[r2SCANh] YTiSbO6 in P312: theoretical VBM–CBM gap = 4.38 eV
[r2SCAN] rhombohedral Hf2ZrN2 in R-3m, rhombohedral: theoretical VBM–CBM gap = 0.00 eV
[HSE06] orthorhombic CaSnO3 in Pnma, orthorhombic: theoretical VBM–CBM gap = 4.18 eV [experimental value: band gap 4.4 eV (powder, diffuse reflectance)]
[HSE06] ilmenite-type MnGeO3: theoretical VBM–CBM gap = 3.55 eV
[HSE06] trigonal Tl2TiF6 in P-3m1, trigonal: theoretical VBM–CBM gap = 5.12 eV
[DD-r2SCANH with spin-orbit coupling] ThTa2O7 in C2/m: theoretical VBM–CBM gap = 4.91 eV
[r2SCAN+rVV10] trigonal Rb3V5O14 in P31m, trigonal: theoretical VBM–CBM gap = 2.43 eV
[HSE06] monoclinic Sr2GaGeN in P21/m, monoclinic: theoretical VBM–CBM gap = 0.49 eV
[HSE06] Sn2O3 in P21/c: theoretical VBM–CBM gap = 2.48 eV
[HSE06] monoclinic Ba8In8O19 in Cm, monoclinic: theoretical VBM–CBM gap = 2.57 eV
[HSE06] CdGeO3 in C2/c: theoretical VBM–CBM gap = 3.26 eV
[HSE06] RbPO3 in Pnma: theoretical VBM–CBM gap = 6.84 eV
[r2SCAN] rock-salt LaS in Fm-3m: theoretical VBM–CBM gap = 0.00 eV [experimental value: band gap 0 eV (a metal, no gap)]
[HSE06] monoclinic Pr6Ga11NbO28 in C2, monoclinic (remark: 4f levels left out): theoretical VBM–CBM gap = 5.05 eV
[r2SCAN] monoclinic LuTa3O9 in P21/m, monoclinic: theoretical VBM–CBM gap = 3.94 eV
[HSE06] MgHgSe2 in Pmn21: theoretical VBM–CBM gap = 1.29 eV